Calculated properties

Formula & Symmetry & Case & Theory & Remark & Volume [A^3/atom] & experiment \\
\hline
HfV3O8 (hafnium vanadium oxide) & P-4m2, #115 & - & GGA-PBE & - & 10.1 & - \\
TaMn2 & P63/mmc & - & LDA & doubtful & 12.4 & volume = 13.26 Å³/atom (diffraction) \\
Gd6Rh4Te15 & C2/m & - & PBE+U & - & 28.4 & - \\
aluminum antimonide & - & pressurized to 1.5 GPa & GGA-PBEsol & - & 28.3 & AlSb (F-43m) at ambient pressure: volume = 28.86 Å³/atom (diffraction) \\
MgSnO2 (magnesium tin oxide) & Ama2, #40 & - & GGA-PBE & - & 15.8 & - \\
MgCdZnO3 & P3m1 & +1.5% uniaxial strain along [1-100] & CHGNet 0.3.0 (machine-learned potential) & - & 11.2 & - \\
PdNiGe2 & P21/m & +3% biaxial strain in the (010) plane & GGA-PBE & - & 15.4 & - \\
Hf2TiO6 & P-3m1 & - & r²SCAN & - & 10.3 & - \\
ZrMoN2 (zirconium molybdenum nitride) & P-3m1, #164 & - & GGA-PBE & - & 11.3 & - \\
HfWC (hafnium tungsten carbide) & P3m1, #156 & - & GGA-PBE & - & 14.1 & - \\
MgGeN2 & P-6m2 & - & LDA & - & 14.2 & - \\
CuIn2Sn2 intermetallic & C2/c, #15 & under biaxial strain of +0.5% in the (100) plane & GGA-PBEsol & - & 23.0 & - \\
silver indium sulfide & R-3m, #166 & - & LDA & - & 18.8 & volume = 19.76 Å³/atom (diffraction) \\
HgMgSeTe & Pmm2, #25 & - & SCAN & - & 30.6 & - \\
tungsten trioxide & Pm-3m, #221 & - & GGA-PBEsol & - & 13.8 & WO3 (P21/c): volume = 13.22 Å³/atom (diffraction) \\
RuFe2Pd intermetallic & P4/mmm, #123 & uniaxial [100] strain of -1.6% & MACE-MPA-0 (machine-learned potential) & - & 13.7 & - \\